DFT results

Within HSE06, STe3Zn4 (I-42m) is found to have a computed width of the largest electronic gap close to EF of 2.231 eV and a computed HOMO-LUMO gap of 2.231 eV.
A Ge-on-As substitution (GeAs) in As2BaO11Ta2 (R-3m) (Ge doping level: 25%) was studied in LDA (remark: doubtful: the cell's symmetry or starting geometry may have kept it from a lower structure), where its largest atomic spin magnetic moment equals 0.307 μ_B.
BaIrO6Sb (P312) was studied in r2SCAN+D3(BJ)-ATM, where its largest atomic spin magnetic moment equals 0.979 μ_B.
Within PBEsol, a Zn-on-Mn substitution (ZnMn) in MnNi2Pt (I-4m2) (substituted fraction x = 1/8) is found to have a mean density of states in a window of roughly ±0.4 eV centred on EF of 1.245 states/eV per atom, a spin polarisation of the electronic states near the Fermi level of 9.72 % and a largest atomic spin magnetic moment of 3.082 μ_B.
BaIn4Sb2 (C2/m) was studied in HISS, where its mean density of states in a window of roughly ±0.2 eV centred on EF equals 0.229 states/eV per atom.
WMoGeSi3 (Cmcm) was studied in HSE06, where its mean density of states in a window of roughly ±0.4 eV centred on EF equals 0.068 states/eV per atom.
MgS8V4 (F-43m) was studied in PET-OMat-S+D3(BJ) (machine-learned potential), where its mean atomic volume equals 17.3 Å³/atom.
The (100) surface of AsCaGeRu2 (I4mm) (8.4 Å thick layer) was studied in LDA (remark: doubtful: it includes the strain energy of another functional's geometry), where its surface energy γ equals 1.92 J/m^2.
The (100) surface of KNa2P (Pmmn) (19.6 Å thick layer) was studied in r2SCAN+rVV10, where its ionisation energy equals 3.30 eV.
Within r2SCAN, the (100) surface of YZrBi (P4/nmm) (10.8 Å film) is found to have a surface energy γ of 1.26 J/m^2.
Within PBEsol, a neutral Sb-on-P antisite in Al3P2Sb (Imm2) (54-atom cell, from the pure elements) is found to have a defect formation energy of 1.19 eV.
The (001) surface of Ta (Im-3m) (8.2 Å thick layer) was studied in SCAN+rVV10, where its vacuum work function equals 3.86 eV. Experimentally, the (001) surface of Ta (Im-3m) has a work function of 4.15 eV (single crystal, (001) face).
Within r2SCANh, a Sb-on-S substitution (SbS) (site 3 of 7) in P2S7 (P-1) (substituted fraction x = 1/28) is found to have a computed width of the largest electronic gap close to EF of 1.795 eV, a computed HOMO-LUMO gap of 1.795 eV, a net spin magnetic moment per cell of 1 μ_B and a largest atomic spin magnetic moment of 0.315 μ_B.
NSc2Sn (P63/mmc) was studied in PBEsol, where its bulk modulus B0 equals 117 GPa.
Al2AsIn2Sb3 (P-4m2) was studied in LDA, where its computed HOMO-LUMO gap equals 0.030 eV.
Within r2SCAN, FeSb2 (Pnnm) (remark: doubtful: so small a gap may close between the k-points) is found to have a computed Eg of 0.03 eV. In the lab, it shows a band gap of 0.03 eV (orthorhombic marcasite-type, single crystal, 10 K, infrared reflectivity).